- hexagonal La3Ag3Si2Ge [P-62m]: HSE volume 23 Å³/atom
- cubic Fe [Fm-3m], +1.5% uniaxial strain along [111]: EAM (force field) volume 12 Å³/atom; vs lab value: unstrained Fe (Fm-3m): volume = 11.58 Å³/atom (diffraction)
- Ce3Co2Zn2 [C2/m], at 9 GPa: r²SCAN volume 18 Å³/atom
- trigonal Sn9Si7 [P3m1], at 2 GPa: GGA-PBEsol volume 27 Å³/atom
- tetragonal Pb3Ge2Sn [I-4m2], -1.5% biaxial strain in the (001) plane: PET-MAD-S 1.6 (machine-learned potential) volume 34 Å³/atom
- orthorhombic HfCoSi [Pnma], +1% biaxial strain in the (010) plane: r²SCAN volume 14 Å³/atom
- orthorhombic WAu3 [Pmmn]: HSE03 volume 17 Å³/atom
- B2 CuZr: MACE-MPA-0 (machine-learned potential) volume 18 Å³/atom
- orthorhombic InB3N4 [Amm2], -0.75% biaxial strain in the (010) plane: r²SCAN volume 10 Å³/atom
- CuAu-ordered Ga2PAs [P-4m2], +2% biaxial strain in the (001) plane: GGA-PBEsol volume 22 Å³/atom
- alpha-KrF2 [I4/mmm]: rVV10 volume 18 Å³/atom
- tetragonal Cs2PbHgCl6 [I4/mmm]: HSE volume 34 Å³/atom
- Sr3Pb3N2Bi2 [P-3m1], at 2 GPa: GGA-PBEsol volume 26 Å³/atom
- orthorhombic Mg3CdO4 [Cmmm]: PET-OMat-S (machine-learned potential) volume 11 Å³/atom
- monoclinic LiLu2NbO6 [P21/c]: r²SCAN volume 12 Å³/atom
- cubic Cr4AgHgSe8 [F-43m], spins parallel: r²SCAN volume 22 Å³/atom